Calculated properties

Task: estimate the vdW-DF-cx result for the (10-10) Cu1 Ga1 Mn1 surface (P-62m, No. 189) (14.1 Å thick film).
Answer: net magnetization 1.14 Bohr magnetons per atom

Task: estimate the vdW-DF2 result for the (11-20) Co3 Ni2 Pd1 surface (P-6m2, No. 187) (7.6 Å thick film).
Answer: net magnetization 1.14 Bohr magnetons per atom

Q: What does PBEsol give for the (001) Cl5 Cs2 Ir1 O1 surface (Cmcm, No. 63) (4.3 Å thick film)?
A: The net magnetization is 0.22 Bohr magnetons per atom.

Task: estimate the r2SCAN+rVV10 result for the (001) Mn1 Pt6 Ti5 surface (Immm, No. 71) (17.6 Å thick film) (remark: doubtful).
Answer: net magnetization 0.55 Bohr magnetons per atom

Task: estimate the HISS result for CrTiSiN (R3m).
Answer: net magnetization 0.52 Bohr magnetons per atom

Task: estimate the r2SCAN result for Co3 Cr1 (Pm-3m, No. 221) (remark: doubtful: the cells may be in different spin or electronic states, so their differences needn't come from the stated change).
Answer: net magnetization 1.06 Bohr magnetons per atom

Task: estimate the r2SCAN result for a (101) thin film of Co1 Fe4 Si1 (thickness ≈ 11 Å, indices referred to the ordered cell, Mn substituted for the outermost Fe).
Answer: net magnetization 2.16 Bohr magnetons per atom

Q: What does LDA+U give for the (100) F6 Mn1 Na1 Rb2 surface (I4/mmm, No. 139) (11.7 Å thick film)?
A: The net magnetization is 0.40 Bohr magnetons per atom.

Q: What does PBEsol give for the (010) Cl1 H2 Ho1 O2 surface (P2_1/m, No. 11) (3.6 Å thick film)?
A: The net magnetization is 0.67 Bohr magnetons per atom.

Task: estimate the LDA result for MgSc2Mn (P4/mmm).
Answer: net magnetization 0.17 Bohr magnetons per atom

Task: estimate the LDA result for the (010) Fe2 Si4 Zr3 surface (C2/m, No. 12) (5.8 Å thick film).
Answer: net magnetization 0.36 Bohr magnetons per atom

Task: estimate the r2SCAN+rVV10 result for the (110) Co1 Fe5 Ni4 surface (P4/mmm, No. 123) (3.5 Å thick film).
Answer: net magnetization 2.03 Bohr magnetons per atom

Task: estimate the HSEsol result for the (110) Ba2 O6 Sb1 Tb1 surface (Fm-3m, No. 225) (6.0 Å thick film).
Answer: net magnetization 0.60 Bohr magnetons per atom

Task: estimate the HSE06 result for HfIrCoAl (I-4m2).
Answer: net magnetization 0.25 Bohr magnetons per atom

Task: estimate the vdW-DF2 result for the (110) surface of Ir2CoPt (P4mm) (3.8 Å film).
Answer: net magnetization 0.36 Bohr magnetons per atom

Task: estimate the LDA result for the (110) surface of half-Heusler NiMnSb (F-43m) (8.2 Å film).
Answer: net magnetization 1.32 Bohr magnetons per atom

Task: estimate the HSE06 result for the (11-20) surface of CoPt2Pd (R-3m) (8.1 Å film).
Answer: net magnetization 0.87 Bohr magnetons per atom

Q: What does PBEsol give for the (11-20) surface of Mn2ZnC (R-3m) (8.4 Å film)?
A: The net magnetization is 1.00 Bohr magnetons per atom.

Q: What does PBEsol give for Al5 Co1 Pd4 (P4/mmm, No. 123)?
A: The net magnetization is 0.05 Bohr magnetons per atom.

Task: estimate the HSE06 result for the (11-20) Fe3 Ga2 surface (R-3m, No. 166) (6.1 Å thick film) (remark: doubtful: the cells may be in different spin or electronic states, so their differences needn't come from the stated change).
Answer: net magnetization 1.67 Bohr magnetons per atom

Task: estimate the HSE06 result for a (10-10) thin film of Al1 Mn2 O6 (thickness ≈ 8 Å, indices referred to the ordered cell, Cr substituted for the outermost Mn) (remark: doubtful).
Answer: net magnetization 0.22 Bohr magnetons per atom

Q: What does HSE06 give for double perovskite MgLa2IrO6?
A: The net magnetization is 0.10 Bohr magnetons per atom.

Task: estimate the PBEsol result for the (001) Mn1 Ni2 surface (I4_1/amd, No. 141) (10.8 Å thick film).
Answer: net magnetization 1.46 Bohr magnetons per atom

Task: estimate the r2SCAN result for Co1 Ga1 Sc2 (Fm-3m, No. 225) (remark: not the ground state).
Answer: net magnetization 0.27 Bohr magnetons per atom

Q: What does LDA give for the (110) surface of CoPt2Cu (P4/mmm) (3.8 Å film)?
A: The net magnetization is 0.70 Bohr magnetons per atom.

Task: estimate the HSEsol result for the (010) O7 Ti2 V2 surface (P-1, No. 2) (10.0 Å thick film).
Answer: net magnetization 0.36 Bohr magnetons per atom

Q: What does HSE06 give for Fe5Pt4Ni (Pmmm)?
A: The net magnetization is 1.85 Bohr magnetons per atom.

Task: estimate the r2SCAN result for the (11-20) F6 Mn2 Sn1 surface (P-31m, No. 162) (11.1 Å thick film).
Answer: net magnetization 1.11 Bohr magnetons per atom

Q: What does PBEsol+SOC give for the (001) Br5 Ce2 surface (P2_1/m, No. 11) (13.4 Å thick film)?
A: The net magnetization is 0.41 Bohr magnetons per atom.

Q: What does MS0 give for a (001) thin film of Au1 Ni1 (≈14 Å thick, Au → Pd substitution at the outermost Au sites)?
A: The net magnetization is 0.48 Bohr magnetons per atom.

Task: estimate the PBEsol result for Co2 Cu3 Pt1 (Pm, No. 6).
Answer: net magnetization 0.54 Bohr magnetons per atom

Task: estimate the PBEsol result for Eu1 Fe2 P2 (I4/mmm, No. 139).
Answer: net magnetization 1.36 Bohr magnetons per atom
Experimentally, Eu1 Fe2 P2 (I4/mmm) has a net moment of 1.34 μB/atom (roughly, at 2 K, by magnetisation, on a polycrystal).